{"formula": "YFe3", "sg": "R-3m", "measured": "saturation moment per atom = 1.31 μB", "xc": "r2SCAN meta-GGA", "total magnetic moment per atom [μB/atom]": 1.62}
{"formula": "Er2Co2Sn", "sg": "Immm", "xc": "r2SCAN meta-GGA", "remark": "4f moments left out", "total magnetic moment per atom [μB/atom]": 0.29}
{"formula": "AgBiO3", "sg": "R-3", "xc": "r2SCAN meta-GGA", "total magnetic moment per atom [μB/atom]": 0.00}
{"formula": "PbTi3O7", "sg": "P21/m", "xc": "r2SCAN+rVV10", "total magnetic moment per atom [μB/atom]": 0.00}
{"formula": "W2Mo3Si3", "sg": "Ibam", "xc": "DFT (PBEsol)", "total magnetic moment per atom [μB/atom]": 0.00}
{"formula": "Cd(IO3)F", "sg": "P212121", "xc": "HSE06 hybrid DFT", "total magnetic moment per atom [μB/atom]": 0.00}
{"formula": "HfSe2Cl2", "sg": "C2/m", "xc": "HSE06+D3", "total magnetic moment per atom [μB/atom]": 0.00}
{"formula": "Ta3Te4", "sg": "P63/m", "xc": "r2SCAN+rVV10", "total magnetic moment per atom [μB/atom]": 0.00}
{"formula": "Ag8Cu8Hg7CoGe8S32", "sg": "I-4", "xc": "r2SCAN meta-GGA", "total magnetic moment per atom [μB/atom]": 0.00}
{"formula": "Y3Pd2Au3", "sg": "P4/mmm", "xc": "r2SCAN meta-GGA", "total magnetic moment per atom [μB/atom]": 0.00}
{"formula": "Sc2Mg2Ni", "sg": "I4/mmm", "xc": "r2SCAN+rVV10", "total magnetic moment per atom [μB/atom]": 0.00}
{"formula": "Sb16Te3", "sg": "R-3m", "xc": "r2SCAN+D4", "total magnetic moment per atom [μB/atom]": 0.00}
{"formula": "Ag2CdSiSeS3", "sg": "Pmn21", "xc": "r2SCAN+rVV10", "total magnetic moment per atom [μB/atom]": 0.00}
{"formula": "AgInTeSe", "sg": "I212121", "xc": "r2SCAN+rVV10", "total magnetic moment per atom [μB/atom]": 0.00}
{"formula": "weberite-type Na2Te2O7", "xc": "r2SCAN meta-GGA", "total magnetic moment per atom [μB/atom]": 0.00}
{"formula": "stannite Cu2CdSnS4", "sg": "I-42m", "xc": "r2SCAN+rVV10", "total magnetic moment per atom [μB/atom]": 0.00}